Formula	Symmetry	System	Theory	Remark	Result	lab value
layered LiCrO2	-	-	rigid-ion Morse (force field)	not the ground state; without LO-TO splitting	highest optical phonon frequency at Γ 779 cm-1	highest zone-centre phonon 589 cm⁻¹ (powder, Raman scattering at ambient conditions)
In1 Pt7	Fm-3m, No. 225	-	r²SCAN	-	density 19.56 g/cm3; ⟨dNN⟩ 2.811 Å; lattice constant a 7.952 Å; mean Pt-site bond distance (CN = 12) 2.811 Å	-
N	P6_3/mmc, No. 194	at 1.5 GPa	DD-PBE0	-	calculated band gap Eg 13.22 eV	N2 (Pa-3): optical gap 8.5 eV (film, 6 K, VUV absorption)
Ca2 Hg1 O3	Immm, No. 71	-	PBEsol	without LO-TO splitting	highest optical phonon frequency at Γ 387 cm-1	-
Ti3TaCo4Ge4	Pmm2	-	r²SCAN	doubtful: it includes the strain energy of another functional's geometry	formation energy from the elements -0.25 eV/atom	-
C4H10F4PbS2	P21/c	-	vdW-DF3-opt1	-	calculated lowest direct bandgap 2.666 eV	-
Ag4 Al1 Cu3	I4/mmm, No. 139	under uniaxial strain of +3.6% in the [001] direction	EAM (force field)	-	mean atomic volume 15.5 Å3/atom	-
Bi1 Li1 Mg1	Cmcm, No. 63	-	r²SCAN+rVV10	-	density of electronic states g(E) within roughly 0.2 eV on either side of the Fermi level 0.404 states/eV per atom	-
Al3 In2 P5	R3m, No. 160	(10-10)-plane biaxial strain: +1.5%, cell clamped out of plane	r²SCAN	-	directionally averaged hole effective mass (harmonic mean) 0.338 m₀; energy relative to the unstrained structure 5.948 meV per atom; mean in-plane stress (negative in compression) 2.759 GPa	-
Al1 Ga1 P2	P3m1, No. 156	(0001) in-plane biaxial strain of +2%	PBEsol	doubtful	average high-frequency dielectric constant 9.607; orientationally averaged refractive index in the long-wavelength limit 3.100	-
Ba2Ru3O8	C2/m	-	MACE-MPA-0 (machine-learned potential)	-	bulk modulus 101 GPa	-
Al3 Ni1 Pd1 Pt1 Zr3	P-62m, No. 189	-	r²SCAN	-	calculated band gap Eg 0.00 eV	-
Ca1 N1 Ni1	P4_2/mmc, No. 131	-	optB86b-vdW	-	formation energy from the elements -0.82 eV/atom	-
As1 Ru1 Sr1	P4/nmm, No. 129	-	rVV10	-	min. optical phonon freq. at Γ (imag. as negative) 86.82 cm-1	-
CaRu2S5O	Cm	+2% uniaxial strain along [100]	CHGNet 0.3.0 (machine-learned potential)	-	mean atomic volume 17.1 Å3/atom	-
C5 Mo1 Si2 Ti2	P3m1, No. 156	-	vdW-DF3-opt1	-	mean atomic volume 11.9 Å3/atom	-
C8H6IN	P-1, No. 2	-	optB88-vdW	-	calculated band gap Eg 3.00 eV	-
Si4CSn3	Pmm2	+1% biaxial strain in the (001) plane	GFN1-xTB (tight binding)	-	energy relative to the unstrained structure 1.260 meV per atom; mean in-plane stress (negative in compression) 1.067 GPa	-
LaYMn4Si4	Cmmm	-	r²SCAN	-	mean atomic volume 16.6 Å3/atom	-
C14H8Se2	P2_1/c, No. 14	-	GW (G₀W₀@r²SCAN)	-	calculated lowest direct bandgap 4.167 eV	-
Ta3Ag	Pm-3n	-	EAM (force field)	-	isotropic aggregate VP 4.091 km s⁻¹; S-wave velocity of the polycrystalline material 1.895 km s⁻¹; Debye temperature (elastic) 239.5 K	-
Lu1 S6 Sc1 Y2	C2/m, No. 12	-	SevenNet-0 (machine-learned potential)	-	formation energy from the elements -2.03 eV/atom	-
RbMg3CdP3	Pmm2	-	LDA	doubtful: it includes the strain energy of another functional's geometry	formation energy from the elements -0.55 eV/atom	-
C4H5BrN2O	P-1	-3% biaxial strain in the (001) plane	r²SCANh	-	calculated band gap Eg 4.87 eV	-
Hg2 Mg1 S5 Zn2	C222_1, No. 20	-	r²SCAN	-	formation energy from the elements -0.78 eV/atom	-
Ba2Sr2SiGeS8	Pm	-	r²SCAN	-	formation energy from the elements -1.79 eV/atom	-
TiIrCoAl	F-43m	-	LDA	-	mean atomic volume 12.8 Å3/atom	-
As2 Co5 Y2	P4/mmm, No. 123	-	LDA	-	density of electronic states g(E) within roughly 0.2 eV on either side of the Fermi level 0.793 states/eV per atom; spin polarization P close to the Fermi level -28.89 %; GH 69.78 GPa; polycrystalline Young's modulus (Hill) 181.2 GPa; stiffness matrix element C11 248.9 GPa; stiffness matrix element C12 77.78 GPa	-
Pb1 Pt1 Ti1	F-43m, No. 216	at the lattice parameters of HfPtPb	PBEsol	-	GH 40.36 GPa; polycrystalline Young's modulus (Hill) 106.5 GPa; stiffness matrix element C11 145.1 GPa; stiffness matrix element C12 74.41 GPa; stiffness matrix element C44 44.10 GPa; polycrystalline Poisson's ratio ν (Hill average) 0.319	-
As1 P2 Sb3 Sc6	C2/m, No. 12	(010) in-plane biaxial strain of -0.5%	SevenNet-l3i5 (machine-learned potential)	-	energy relative to the unstrained structure 0.403 meV per atom; mean in-plane stress (negative in compression) -0.579 GPa	-
NaCl-type HfC	-	-	MACE-MPA-0 (machine-learned potential)	-	isotropic aggregate VP 6.678 km s⁻¹; S-wave velocity of the polycrystalline material 4.036 km s⁻¹; Debye temperature (elastic) 571.3 K	Debye temperature 461 K (NaCl type, 298 K, diffraction, X-ray Debye-Waller factors)
Bi4 Ca1 O8 Sr1	Cm, No. 8	-	rev-vdW-DF2	doubtful	directionally averaged hole effective mass (harmonic mean) 2.215 m₀	-